r2SCANh run on magnesium scandium aluminum telluride MgScAlTe4 in I-4, +1% uniaxial deformation along [110] finished: theoretical smallest direct gap = 2.580 eV
GGA-PBEsol run on Fe6NiPtN2 in P4/mmm, P4/mmm order with 67% unlike pairs finished: net moment = 1.55 μB/atom
SG4 run on indium gallium nitride In5Ga2N7 in R3m finished: energy of formation = -0.04 eV/atom
r²SCAN run on intermetallic IrAl8 in I4/mmm finished: volume = 15.2 Å³/atom
HSE run on intermetallic CoNiFe6 in Cmmm finished: net moment = 2.50 μB/atom
r2SCAN+D3(BJ) run on Ag6AsPS6 in R3, at 0.5 GPa finished: mean electron mass = 0.48 m_e
DD-r2SCANH run on BiGaTeO6 in P312 finished: theoretical smallest direct gap = 4.507 eV; vs measured: band gap = 3.49 eV (298 K, UV-vis diffuse reflectance)
BEEF-vdW run on CdHgMgTe3 in I4mm, at 1 GPa finished: density of states within about 0.2 eV of the Fermi level = 0.409 states/eV per atom
SevenNet-l3i5 (machine-learned potential) run on barium copper germanide BaCu2Ge in P63/mmc finished: energy of formation = -0.29 eV/atom
HSE06+D3(BJ) run on C4Br2F6Te in C2/c, on the lattice of C4Cl2F6Te finished: theoretical smallest direct gap = 3.585 eV, hole mass (harmonic mean over directions) = 1.774 m_e
PET-MAD-S 1.6 (machine-learned potential) run on CdZrF6 in P-31c, -0.5% biaxial strain in the (0001) plane finished: volume = 15.5 Å³/atom
PBEsol+DMFT run on intermetallic Nb2Mn3Al in P4/mmm finished: largest lasting moment of a d shell in the paramagnet = 1.368 μB, largest instantaneous moment of a d shell = 2.389 μB, mass enhancement of the quasiparticles = 2.318